Calculated properties

Calculations on Ba2SrMoO6 in R-3 with HSE06 yield a theoretical smallest direct gap of 3.73 eV, a density of 5.88 g/cm³ and an energy above the convex hull of competing phases of -12 meV atom⁻¹.
With r2SCAN, we obtain for cubic BiCaLi in F-43m a density of 4.51 g/cm³, an energy above the convex hull of competing phases of 106 meV atom⁻¹ and an atomization energy per atom of 2.84 eV/atom.
Calculations on delafossite YbAgO2 with r2SCAN yield a density of 8.23 g/cm³, an energy above the convex hull of competing phases of -15 meV atom⁻¹ and an atomization energy per atom of 4.88 eV/atom.
With r2SCAN, we obtain for orthorhombic MnClF in Pmn21 a largest atomic magnetic moment of 4.21 μ_B, a saturation magnetisation μ_0M_s of 0.00 T and an energy by which FM order is favored over the best competing order of -31 meV per magnetic atom.
Calculations on orthorhombic OsW2V5 in Amm2 with r2SCAN yield a theoretical band-gap energy of 0.0 eV.
With HSEsol, we obtain for hexagonal AgSrP in P63/mmc a theoretical smallest direct gap of 0.95 eV, a density of 5.55 g/cm³ and an energy above the convex hull of competing phases of -75 meV atom⁻¹.
Calculations on Sr2PbO4 in Pbam with HSE06 yield a theoretical band-gap energy of 2.6 eV. In experiments on Sr2PbO4 (Pbam), the band gap is 1.75 eV (orthorhombic Pbam, powder, 300 K, UV-Vis diffuse reflectance).
With r2SCAN, we obtain for orthorhombic NiTi3B2 in Amm2 a density of 5.38 g/cm³, an energy above the convex hull of competing phases of 53 meV atom⁻¹, an atomization energy per atom of 5.86 eV/atom and a N(E_F) of 0.66 per eV per atom.
Calculations on Mn2PCl in P-6m2 with r2SCAN+rVV10 yield a density of 4.06 g/cm³ and an atomization energy per atom of 3.72 eV/atom.
Calculations on K2NaNiF6 in I4/mmm with r2SCAN+U yield a theoretical band-gap energy of 1.0 eV.
Calculations on K2RuS2 in Immm with r2SCAN yield a volume per atom of 25 Å^3/atom.
Calculations on rhombohedral NbLi4Se2Cl3 in R3m with HSE06+D3 yield a formation enthalpy of -1.8 eV/atom.
Calculations on cubic UCrBa2O6 in Fm-3m with r2SCAN+U yield a density of 7.61 g/cm³.
Calculations on triclinic Al7Ga5O18 in P1 with G0W0 from r2SCAN yield a theoretical smallest vertical QP gap minus fundamental QP gap (G₀W₀ without e–h interaction) of 0.17 eV.
Calculations on monoclinic GaEuO2Cl in C2/m with r2SCAN (remark: the magnetic order is undecided) yield a magnetization M of 1.4 Bohr magnetons per atom.
Calculations on monoclinic Th3O2Te3Cl2 in P21/m with r2SCAN+rVV10 yield a volume per atom of 25 Å^3/atom.
With the Bethe-Salpeter equation (on r2SCAN's bands), we obtain for rhombohedral Cs2P3 in R-3c (gap: HSE06) a S_1 exciton binding energy (BSE) of 0.462 eV and an energy of the lowest singlet exciton relative to the lowest triplet of 616.9 meV.
Calculations on hexagonal Be3FeMo2 in P63/mmc (double counting: fixed, kelvin: 600) with PBEsol+DMFT at 600 K with a fixed double counting yield a relative DMFT spectral weight of the magnetic ions at the poorer gap edge (taken as 0 for no gap or a gap set by a wide band) of 0.0 %.
With r2SCAN, we obtain for trigonal Zr3Hf3N in P31m a density of 9.67 g/cm³, an atomization energy per atom of 6.43 eV/atom and a N(E_F) of 0.772 per eV per atom.
With r2SCAN+rVV10, we obtain for hexagonal AsTeCl in P63mc a theoretical minimum vertical gap of the isolated monolayer minus its band gap of 0.32 eV, a monolayer ionization potential of 6.39 eV, a vacuum-level shift from one side of a freestanding layer to the other of 1.73 eV, a theoretical E_g(monolayer) − E_g(bulk) of 0.68 eV and a 2D magnetization M_2D of a freestanding layer of 0 μB per nm².
Calculations on cubic Ga4Cu3Ni9 in Pm-3m with r2SCAN yield a formation enthalpy of -0.2 eV/atom.
With PBE, we obtain for tetragonal Au4Zr in I4/m a bulk modulus B_0 of 144 GPa.
Calculations on orthorhombic GaScSr2O5 in Ima2 with PBE yield a theoretical band-gap energy of 2.8 eV.
Calculations on tetragonal Ca2SiP4 in I-42d with r2SCAN yield a density of 2.47 g/cm³, an energy above the convex hull of competing phases of 64 meV atom⁻¹ and an atomization energy per atom of 4.02 eV/atom.
With r2SCAN+U, we obtain for orthorhombic CrCoLiF6 in Cmmm a theoretical smallest direct gap of 2.91 eV.
Calculations on tetragonal MnLaPO in P4/nmm with HSE06 yield a theoretical band-gap energy of 1.9 eV. Measurements on MnLaPO (P4/nmm) find a band gap of 1.0 eV (295 K, infrared transmission).
Calculations on monoclinic TlSbTe2 (thallium antimony telluride) in C2/m with r2SCAN+rVV10 yield a formation enthalpy of -0.2 eV/atom.
Calculations on tetragonal Li3CsF4 in P4/nmm with r2SCAN+rVV10 yield a density of 3.97 g/cm³, an energy above the convex hull of competing phases of 52 meV atom⁻¹ and an atomization energy per atom of 4.23 eV/atom.
Calculations on tetragonal Ga3Rb in I-4m2 with PBE yield a magnetization M of 0.0 Bohr magnetons per atom.
With r2SCAN, we obtain for L12 Au3Li a density of 15.23 g/cm³, an energy above the convex hull of competing phases of -25 meV atom⁻¹, an atomization energy per atom of 3.33 eV/atom and a N(E_F) of 0.29 per eV per atom.
Calculations on NaSi2O4(OH) in P21 with r2SCAN+rVV10 yield a formation enthalpy of -2.6 eV/atom.
Calculations on rhombohedral Al3CoO6 in R3 with r2SCAN+U yield a magnetization M of 0.0 Bohr magnetons per atom.